Computed values

- SiGeO4 (Cmmm): DFT-PBE shear modulus (Hill average) 157.2 GPa, Young's modulus (Hill average) 386.1 GPa, Poisson's ratio (Hill average) 0.228, longitudinal speed of sound in a polycrystal 9.319 km/s, transverse speed of sound in a polycrystal 5.529 km/s
- cubic nickel rhodite: TPSS (remark: not the ground state) density of states within about 0.4 eV of the Fermi level 0.615 states/eV per atom, largest spin moment on one atom 1.365 μB
- ordered CuInSe₀.₅S₁.₅ (No. 5): PET-MAD-S 1.6 (machine-learned potential) shear modulus (Hill average) 23.29 GPa, Young's modulus (Hill average) 62.57 GPa, Poisson's ratio (Hill average) 0.343, longitudinal speed of sound in a polycrystal 4.410 km/s, transverse speed of sound in a polycrystal 2.154 km/s, elastic Debye temperature 257.1 K
- SnSi3 (Pmn21), on the lattice of GeSi3: DFT-PBE (remark: without LO-TO splitting) top optical phonon 542 cm⁻¹
- IInTe, nanosheet, +3% uniaxial strain along a shortest lattice vector, other dimensions held: RPBE electron affinity 4.24 eV
- Hf₂PbS₆W₂ (No. 123): PET-OMAD-S (machine-learned potential) volume 19.1 Å³ per atom
- Ga3AlP3As (Cm): GFN1-xTB (tight binding) volume 22.4 Å³ per atom
- GeS (germanium monosulfide) (No. 160): DFT-PBE volume 21.0 Å³ per atom [observed: GeS (Pnma): volume 20.48 Å³/atom (diffraction)]